## Ba$_{2}$ScBiNb$_{2}$O$_{9}$ (space group Cmmm)
DFT-HSE06 results
computed band gap: 0.0 eV

## ScRuSn$_{5}$ (space group P4/mmm)
vdW-DF2 results
density of states within about 0.2 eV of the Fermi level: 0.644 states/eV per atom

## Pt$_{3}$Ni$_{4}$Cu (space group I4/mmm)
PET-OMat-S (machine-learned potential) results
lowest optical phonon at the zone centre (negative if imaginary): 86.48 cm⁻¹

## MnCo$_{4}$MgAl$_{2}$ (space group Pmmm)
r2SCAN+rVV10 results
remark: doubtful: it includes the strain energy of another functional's geometry
formation energy: -0.2 eV per atom

## PrAgAl$_{3}$ (space group I4mm), +0.75% (100) biaxial strain
PBEsol+U results
density of states within about 0.2 eV of the Fermi level: 0.248 states/eV per atom
spin polarisation near the Fermi level: -4.84 %
largest spin moment on one atom: 1.929 μB

## β-Ga$_{2}$Se$_{3}$
DFT-HSE06 results
computed smallest direct gap: 2.119 eV
measured: band gap 2.28 eV (optical absorption edge)

## Cd$_{2}$MgWO$_{6}$ (space group P2$_{1}$/c)
DD-RSH-CAM results
computed band gap: 4.7 eV

## Mg$_{4}$SSe$_{2}$Te (space group C222)
DFT-r2SCAN results
lattice constant a: 5.980 Å
lattice constant b: 18.05 Å
lattice constant c: 11.96 Å
density: 3.203 g/cm³
mean distance to the nearest neighbour: 2.539 Å

## Ag2CdGeS3Te (space group P1)
DFT-r2SCAN results
electron effective mass: 0.13 electron masses

## ordered ZrS$_{0.5}$Se$_{1.5}$ (space group Cm)
r2SCAN+D3(BJ) results
formation energy: -1.3 eV per atom

## Nb2Os3Co (space group R-3m)
DFT-PBEsol results
density of states within about 0.2 eV of the Fermi level: 0.993 states/eV per atom

## Cs$_{2}$InH$_{5}$ (space group P4/mmm)
PET-OMAD-S (machine-learned potential) results
volume: 21 Å³ per atom

## AgNCO (space group Cmcm)
HSE06+D3 results
remark: doubtful: it relaxed to a cell whose proportions differ from the given one's by over 8%
computed band gap: 3.6 eV
measured: optical gap 4.0 eV (optical)

## UV$_{2}$ (space group Fd-3m), uniaxially strained by +1.5% along [001]
MACE-MPA-0 (machine-learned potential) results
lowest optical phonon at the zone centre (negative if imaginary): 40.41 cm⁻¹

## SrNiPb3 (space group I4mm), on the lattice of SrNiGe3
r2SCAN-L results
density of states within about 0.2 eV of the Fermi level: 0.236 states/eV per atom

## Ag$_{2}$Au$_{2}$Sn (space group P3m1), using the In$_{2}$Au$_{2}$Sn cell parameters
DFT-r2SCAN results
computed band gap: 0.0 eV

## B2 CoGa (space group Pm-3m), at 10 GPa
DFT-r2SCAN results
density of states within about 0.2 eV of the Fermi level: 0.573 states/eV per atom
mean Fermi velocity: 2.790 10⁵ m/s

## Ga$_{2}$Al$_{3}$BN$_{6}$ (space group R3)
PET-OMat-S (machine-learned potential) results
shear modulus (Hill average): 132.3 GPa
Young's modulus (Hill average): 324.7 GPa
elastic constant C11: 400.2 GPa
elastic constant C12: 125.3 GPa
elastic constant C13: 89.10 GPa
elastic constant C33: 382.2 GPa

## FeBSi (space group C2/m)
DFT-PBEsol results
lattice constant a: 7.079 Å
lattice constant b: 3.122 Å
lattice constant c: 5.671 Å
density: 5.288 g/cm³
mean distance to the nearest neighbour: 1.976 Å
β of the conventional cell: 108.3 °

## Ti$_{4}$CoNi$_{3}$Si$_{4}$ (space group Pm), uniaxially strained by -3% along [010]
DFT-PBEsol results
volume: 13 Å³ per atom

## Al$_{4}$CO$_{4}$ (space group Cmc2$_{1}$), uniaxially strained by +1% along [100]
DFT (LDA) results
computed smallest direct gap: 3.907 eV

## Ag$_{5}$PdSn$_{2}$ (space group R3m)
MS-PBEl results
density of states within about 0.2 eV of the Fermi level: 0.290 states/eV per atom

## CaCu$_{2}$GeSe$_{4}$ (space group I-4)
PET-OMat-S (machine-learned potential) results
formation energy: -0.6 eV per atom

## ScYAl2O6 (space group P-3m1)
MACE-MPA-0 (machine-learned potential) results
elastic constant C44: 136.4 GPa
Poisson's ratio (Hill average): 0.287
longitudinal speed of sound in a polycrystal: 8.315 km/s
transverse speed of sound in a polycrystal: 4.541 km/s
elastic Debye temperature: 671.7 K

## Ca$_{3}$GeO (space group Imma), uniaxially strained by +1% along [100]
DFT-PBEsol results
volume: 21 Å³ per atom
measured: unstrained Ca3GeO (Pm-3m): volume 21.14 Å³/atom (diffraction)

## CaFeO2 (space group P4/mmm)
r2SCAN+SOC results
density of states within about 0.2 eV of the Fermi level: 0.293 states/eV per atom
largest spin moment on one atom: 3.370 μB
largest orbital moment on one atom, in size: 0.024 μB

## C$_{13}$H$_{11}$Br$_{2}$N$_{2}$Sb (space group Cm), +1.6% (001) biaxial strain
evGW@r2SCAN results
computed band gap: 4.9 eV

## Ga$_{4}$S$_{4}$SeTe (space group C2/m), at 6 gigapascals
rev-vdW-DF2 results
density of states within about 0.2 eV of the Fermi level: 0.399 states/eV per atom

## Ti$_{6}$NiPt (space group Pm-3)
DFT-r2SCAN results
density of states within about 0.2 eV of the Fermi level: 1.172 states/eV per atom

## PbSnTe2 (space group P-1), P-1 order
DFT-r2SCAN results
formation energy: -0.4 eV per atom

## Cs2CuAuCl6 (space group I4/mmm)
DFT-r2SCAN results
volume: 28 Å³ per atom

## ZnGaAlS$_{4}$ (space group I-4), +2.4% (001) biaxial strain
DFT-r2SCAN results
hole mass (harmonic mean over directions): 0.612 m_e
energy relative to the unstrained cell: 4.593 meV/atom
mean in-plane stress, positive in tension: 1.491 GPa